Computed values

Q: What does PET-OMat-S (machine-learned potential) give for PdAuSn8 (C222)?
A: The volume per atom is 25.7 Å^3/atom.

Task: estimate the Tersoff (force field) result for Si3Ge5 (P1).
Answer: volume per atom 19.9 Å^3/atom

Task: estimate the DFT (PBE) result for Pb4S3Se (R-3m).
Answer: volume per atom 27.8 Å^3/atom

Q: What does DFT (PBE) give for B2 RuAl (Pm-3m)?
A: The volume per atom is 13.6 Å^3/atom.
Experimentally, RuAl (Pm-3m) has a volume of 13.39 Å³/atom (diffraction).

Task: estimate the SevenNet-l3i5 (machine-learned potential) result for La2YH6F3 (R-3m).
Answer: volume per atom 15.8 Å^3/atom

Q: What does Vashishta (force field) give for wurtzite indium monophosphide?
A: The volume per atom is 25.8 Å^3/atom.
In the lab, InP (F-43m) shows a volume of 25.03 Å³/atom (diffraction).

Q: What does PET-OMAD-S (machine-learned potential) give for TaNbC2 (C2/m)?
A: The volume per atom is 11.0 Å^3/atom.

Q: What does PET-OMat-S (machine-learned potential) give for Si3Ge2C (Pm)?
A: The volume per atom is 17.5 Å^3/atom.

Q: What does r2SCAN meta-GGA give for Cs3La2LuS6 (C2/m)?
A: The volume per atom is 31.2 Å^3/atom.

Task: estimate the MACE-MPA-0 (machine-learned potential) result for lithium nickel dioxide (I41/amd).
Answer: volume per atom 8.8 Å^3/atom

Q: What does PW91 give for MgZn3O4 (Amm2)?
A: The volume per atom is 12.9 Å^3/atom.

Task: estimate the DFT (PBEsol) result for K2Au3 (Immm).
Answer: volume per atom 26.4 Å^3/atom
Experiment gives K2Au3 (Immm) a volume of 27.04 Å³/atom (diffraction).

Q: What does PET-MAD-S 1.6 (machine-learned potential) give for Li2LuBiS4 (C2/m)?
A: The volume per atom is 20.4 Å^3/atom.

Q: What does r2SCAN meta-GGA give for TiCo2InN (P4/mmm) (remark: doubtful)?
A: The volume per atom is 12.5 Å^3/atom.

Q: What does SevenNet-l3i5+D3(BJ) (machine-learned potential) give for beta-gallium mononitride?
A: The volume per atom is 11.5 Å^3/atom.
As measured, GaN (P63mc) has a volume of 11.52 Å³/atom (diffraction).

Q: What does PBE+D3(BJ) give for HfTiS2Se2 (P2/m)?
A: The volume per atom is 21.2 Å^3/atom.